PET-OMat-S (machine-learned potential) predicts that ordered Mg$_{0.4}$Cd$_{0.2}$Zn$_{0.4}$S (No. 160) (remark: without LO-TO splitting) has an ω$_{max}$(Γ) of 387 cm-1.
r2SCAN predicts that tetragonal scheelite bismuth vanadate (under biaxial strain of -2% in the (001) plane) has a calculated minimum direct band gap of 2.472 eV.
r2SCAN gives KNaTa2O6 (Fm-3m) (-4.5% biaxial strain in the (001) plane) an average volume per atom of 11.6 Å³/atom.
PBEsol predicts that Br2ILi (R-3m, #166) has a lowest optical-branch frequency at the BZ center (negative for an imaginary mode) of 49.97 cm-1.
mTASK gives Cs3YNb2O8 (P-3m1) (remark: doubtful) a harmonic mean of the directional hole effective masses of 3.958 m₀.
PBEsol gives Sc$_{2}$NbZn intermetallic (No. 123) an electronic density of states near the Fermi level (within about 0.2 eV) of 0.890 states/eV per atom and a mean carrier speed at the Fermi energy of 2.933 10⁵ m/s.
PBEsol gives Fe$_{2}$Co$_{3}$Ni intermetallic (No. 99) an average volume per atom of 10.6 Å³/atom.
r2SCAN gives SrPtO3 (Imma) (+2% biaxial strain in the (100) plane, other dimensions held) (remark: without LO-TO splitting) an ω$_{max}$(Γ) of 593 cm-1.
PET-OMat-S (machine-learned potential) gives CaBeZn2S4 (P3m1) a C$_{11}$ of 87.06 GPa, a C$_{12}$ of 42.02 GPa, a C$_{13}$ of 36.29 GPa, a C$_{33}$ of 137.2 GPa and a C$_{44}$ of -36.26 GPa.
B1WC gives ScInSe2 (P63/mmc) an average volume per atom of 24.3 Å³/atom.
r2SCAN+rVV10 gives Ta$_{4}$CuAgAl$_{6}$ intermetallic (No. 12) an average volume per atom of 15.7 Å³/atom.
MACE-MPA-0 (machine-learned potential) gives TlNa$_{2}$PBr$_{6}$ (No. 148) a polycrystalline shear modulus in the Voigt-Reuss-Hill approximation of 6.03 GPa, an E$_{Hill}$ of 15.26 GPa, a C$_{11}$ of 23.96 GPa, a C$_{12}$ of 8.06 GPa, a C$_{13}$ of 5.45 GPa and a C$_{33}$ of 14.89 GPa.
HSE03 predicts that Ag$_{2}$BaSeTe (No. 156) has a calculated minimum direct band gap of 1.169 eV.
r2SCAN gives ZrNbRe2 (P4/mmm) an electronic density of states near the Fermi level (within about 0.2 eV) of 0.572 states/eV per atom and a mean carrier speed at the Fermi energy of 5.545 10⁵ m/s.
r2SCAN gives InGa$_{2}$B$_{2}$P$_{5}$ (No. 8) a K$_{0}$ of 100 GPa.
PBEsol predicts that tantalum gallium carbide (Ta$_{2}$GaC) (No. 160) has a K$_{0}$ of 213 GPa.
r2SCAN predicts that IrNiCuAl$_{3}$ intermetallic (No. 99) has a lattice parameter a of 2.948 angstrom, a unit-cell edge length c of 8.759 angstrom, a crystallographic density D$_{x}$ of 8.624 g/cm^3, a mean nearest-neighbor separation of 2.528 angstrom and an average distance between Ni and its 8 nearest neighbours of 2.494 angstrom.
PET-MAD-S 1.6 (machine-learned potential) gives RhZr$_{3}$Si$_{3}$Ge$_{2}$ (No. 189) an average volume per atom of 16.7 Å³/atom.
r2SCAN predicts that La$_{2}$PtAgZn$_{4}$ intermetallic (No. 38) has an electrical resistivity at 300 K of 51.4 μΩ-cm.
r2SCAN gives Zn$_{2}$CdSSe$_{2}$ (No. 119) a calculated minimum direct band gap of 1.608 eV.
SevenNet-l3i5 (machine-learned potential) gives Y$_{2}$AsO$_{2}$ (No. 139) an average volume per atom of 18.7 Å³/atom.
LDA gives D019 GaFe$_{3}$ (+1.6% [0001] uniaxial strain) an average volume per atom of 11.0 Å³/atom. Experiment gives unstrained GaFe3 (Pm-3m) a volume of 12.45 Å³/atom (diffraction).
PET-OMat-S (machine-learned potential) predicts that CSi$_{13}$ (No. 160) has a ΔH$_{f}$ of 0.13 eV/atom.
LDA predicts that magnesium beryllium nitride (MgBe$_{2}$N$_{2}$) (No. 164) has an average volume per atom of 7.3 Å³/atom. In experiments on MgBe2N2 (P-3m1), the volume is 7.70 Å³/atom (diffraction).